Relaxed structures from a DFT study of ZnTe (F-43m) with Sb on 6.25% of the Te sites (1.1×10²¹ cm⁻³); periodic array of neutral dopants, at the undoped r2SCAN+rVV10 lattice

They can include metastable forms, forms that only their symmetry keeps from distorting, and reference structures, such as a clean host or a free molecule. Many lattices were held, and may come from another functional.

A doped cell (Zn16SbTe15), relaxed in r2SCAN on the undoped crystal's lattice:
{"group": "I-43m", "cell": {"a": 12.163}, "sites": [["Sb", "2a", 0, 0, 0], ["Te", "6b", 0, 0, 0.5], ["Te", "24g", 0.0004, 0.25, 0.75], ["Zn", "8c", 0.122, 0.122, 0.878], ["Zn", "24g", 0.125, 0.125, 0.3746]]}
